Calculated properties

Task: estimate the the bands' velocities (r2SCAN, with PBEsol's spin-orbit correction) result for PtRhW in Imm2 (spin-orbit: if heavy).
Answer: plasma frequency ω_p (r²SCAN, with any spin-orbit correction) 6.23 eV

Q: What does DD-r2SCANH with spin-orbit coupling give for anatase-type O2Zr?
A: The energy by which the lowest direct gap exceeds the band gap with the DD-r2SCANH functional is 0.22 eV.

Task: estimate the Boltzmann equation in r2SCAN+U result for CuK3O2 in P41212 (temperature: 300).
Answer: mean relative phonon linewidth at room temperature (BTE, r2SCAN+U) 25.9 %

Q: What does r2SCAN+U give for K5Ni6O12 in P1?
A: The mass per unit volume is 3.50 g/cc and the energy relative to competing phases is 52 meV per atom.

Q: What does r2SCAN give for BDy2PbY(001) in P4/mmm?
A: The surface energy σ is 1.13 J m⁻².

Task: estimate the r2SCAN result for O7Pd3Zn in R-3.
Answer: ΔH_f -0.67 eV atom⁻¹

Task: estimate the r2SCAN+rVV10 result for Cd4In2SiAs6 in P212121 (no spin).
Answer: mass per unit volume 5.81 g/cc and cohesive energy of the solid 2.73 eV atom⁻¹

Q: What does r2SCANh give for AgAu2Na3Se3 in Pnma?
A: The atomic volume is 26.0 A^3/atom.

Task: estimate the HSE06 result for O7P2Zn2 in C2.
Answer: atomic volume 14.6 A^3/atom
When O7P2Zn2 (C2/c) is measured, the volume is 10.96 Å³/atom (diffraction).

Task: estimate the r2SCAN result for Ni5Zn3 in Cmmm.
Answer: maximum local magnetic moment 0.44 μ_B, J_s 0.14 T, absolute spin polarisation at the Fermi level 51 % and magnetic energy difference ΔE = E_other − E_FM (lowest-energy other order) 40 meV per magnetic atom

Q: What does r2SCAN give for Be15LiPd2 in R-3m?
A: The total magnetic moment per atom is 0.00 μ_B/atom.

Task: estimate the rev-vdW-DF2 result for orthorhombic PdS2 in Pbca.
Answer: mass per unit volume 4.93 g/cc and energy relative to competing phases -27 meV per atom
As measured, it has a density of 4.75 g/cm³.

Task: estimate the r2SCAN+rVV10 result for LiTe3 in C2 (spin polarisation off).
Answer: ΔH_f -0.36 eV atom⁻¹

Q: What does r2SCAN+rVV10 give for Ag5Ba in P6/mmm?
A: The ΔH_f is -0.15 eV atom⁻¹.

Q: What does phonons at Γ and the response to a field (r2SCAN+rVV10) give for As2Ge2Se in Cmc21 (temperature: 600, bands: hse06, carriers: electrons, doping: 19)?
A: The static dielectric constant ε_s (AMSET input) is 14.1 and the effective polar-mode energy E_po is 21 meV.

Q: What does r2SCAN, Reuss's bound at 300 K give for TbBO3 in C2/c?
A: The bulk modulus (Reuss bound) at room temperature calculated with r²SCAN is 170.7 GPa.

Q: What does r2SCAN give for TaBeB in I-4m2?
A: The current spin polarisation (positive for majority spin) is 0.00 %, the minimum plasma frequency over all directions is 2.58 eV, the largest principal plasma frequency is 2.88 eV, the ρλ is 42.6 10⁻¹⁶ Ω m², the resistivity–mean free path product along the most favorable axis is 39.6 10⁻¹⁶ Ω m² and the ρ_0λ along the worst transport axis is 50.2 10⁻¹⁶ Ω m².

Task: estimate the r2SCAN result for CsNa2Ge2Cl7 in Fmm2.
Answer: mass per unit volume 2.81 g/cc, energy relative to competing phases 11 meV per atom and cohesive energy of the solid 3.20 eV atom⁻¹

Task: estimate the r2SCAN+rVV10 result for As3InSr3(100) in Pnma.
Answer: ionization potential (IP) 3.20 eV

Q: What does r2SCAN+U give for TiV2O6 in Cm?
A: The ΔH_f is -2.65 eV atom⁻¹.

Q: What does HSE06 give for BiDyO3 in R3c (remark: 4f levels left out)?
A: The computed minimum direct energy gap is 4.70 eV.

Q: What does r2SCAN give for TaPdPt2 in P21/m?
A: The mass per unit volume is 18.23 g/cc, the energy relative to competing phases is -39 meV per atom, the cohesive energy of the solid is 6.58 eV atom⁻¹ and the Fermi-level density of states is 0.30 per eV per atom.

Q: What does r2SCAN give for LiNi2P2 in I4/mmm?
A: The ΔH_f is -0.65 eV atom⁻¹.

Q: What does r2SCAN, with independent particles give for Ca3YSi4 in Pmm2?
A: The k_film(365 nm) is 2.28 and the optical constant n of the film at a wavelength of 365 nm is 2.97.